crystal & observed & functional & cohesive energy E_coh from ACFDT-RPA [eV atom⁻¹] & formation energy in the random phase approximation [eV atom⁻¹] \\
\hline
γ-AlLiO2 & formation enthalpy = -1190 kJ/mol, or -3.08 eV/atom (298 K, Kubaschewski's thermochemical tables) & the RPA on formation and cohesion (on r²SCAN's orbitals) & 5.42 & -3.03 \\